First-principles data

[a Pourbaix diagram (r2SCAN, with tabulated energies of ions and oxides)] Ca1 Sb4 Te1 Y4 (space group I4/mmm, No. 139), pH: 7: aqueous decomposition free energy ΔG_pbx at 0 V and pH 7 = 1.55 eV per atom, fraction of atoms, not counting oxygen and hydrogen, that pass into solution or the gas phase at pH 7 and a potential of 0 V = 50 %, V(O-containing solid products)/V(parent) at pH 7, E = 0 V = 0.0